| Compound | Symmetry | Case | Method | Result | experiment |
|---|---|---|---|---|---|
| BN | P6̄m2, No. 187 | - | PBE0@PBE | computed band gap 6.4 eV | optical gap 6.04 eV (deep-UV cryogenic micro-photoluminescence of the exciton) |
| ideal β-cristobalite GeO₂ | - | - | GGA-PBE | lattice constant a 7.996 Å; density 2.719 g/cm³; mean distance to the nearest neighbour 1.731 Å; mean distance from Ge to its 4 nearest neighbours 1.731 Å | GeO2 (phase not stated): density 4.228 g/cm³ (298 K) |
| ordered Sn₀.₅Si₀.₅O₂ | Cmmm, No. 65 | (010) surface, 9.7 Å film | SevenNet-0+D3(BJ) (machine-learned potential) | surface energy 1.5 J/m² | - |
| thortveitite-type Sc₂Si₂O₇ | - | (110) surface, 10.1 Å film | DFT-LDA | mean distance to the nearest neighbour 1.702 Å; distance between the film's outermost nuclei 9.187 Å; shortest distance between two atoms 1.611 Å | - |
| HfSiO₄ | F4̄3m, No. 216 | bismuth incorporated on the hafnium sublattice, 1 in 4 | GGA-PBE | net spin moment of the cell 1 μB; largest spin moment on one atom 0.144 μB | - |
| Ba₃K | P6₃/mmc, No. 194 | - | GGA-PBEsol | computed band gap 0.0 eV | - |
| ordered GaAs₀.₅Sb₀.₅ | P3m1, No. 156 | neutral missing gallium atom (next to 1 As and 3 Sb), 36-atom cell, from the pure elements | GGA-PBE | formation energy 1.7 eV | - |
| InGaBi2 | R-3m | - | GGA-PBE | density of states within about 0.2 eV of the Fermi level 0.631 states/eV per atom; mean Fermi velocity 9.124 10⁵ m/s | - |